Within r2SCAN+rVV10, cubic ZnSc2Se4 in Fd-3m, no. 227 is found to have a bulk modulus K of 71 GPa.

Within r2SCAN+rVV10, orthorhombic Sc5Si6 in Cmmm, no. 65 is found to have a bulk modulus K of 108 GPa.

HfNbFe4 in F-43m was studied in DFT-r2SCAN, where its bulk modulus K equals 163 GPa.

Within r2SCAN+U, orthorhombic ZnFeF4 in Cmmm, no. 65 is found to have a bulk modulus K of 116 GPa.

Within r2SCAN+rVV10, trigonal Sr2In2S5 in P-3m1, no. 164 is found to have a bulk modulus K of 43 GPa.

trigonal TaMn3 in P3m1, no. 156 was studied in DFT-r2SCAN, where its bulk modulus K equals 107 GPa.

monoclinic Cu2TiTe3 in C2/m, no. 12 was studied in DFT-r2SCAN, where its bulk modulus K equals 46 GPa.

Within r2SCAN+U, tetragonal MgFeCrO4 in P4_122, no. 91 is found to have a bulk modulus K of 192 GPa.

Within DFT-r2SCAN, orthorhombic Hf2CuSi4 in Cmcm, no. 63 is found to have a bulk modulus K of 140 GPa.

monoclinic AgZnInSe3 in Cm, no. 8 was studied in DFT-r2SCAN, where its bulk modulus K equals 55 GPa.

orthorhombic ThCu2As2 in Pnma, no. 62 was studied in DFT-r2SCAN, where its bulk modulus K equals 111 GPa.

Within DFT-r2SCAN, CrB4 in Pnnm is found to have a bulk modulus K of 282 GPa. As measured, it has a bulk modulus of 232 GPa.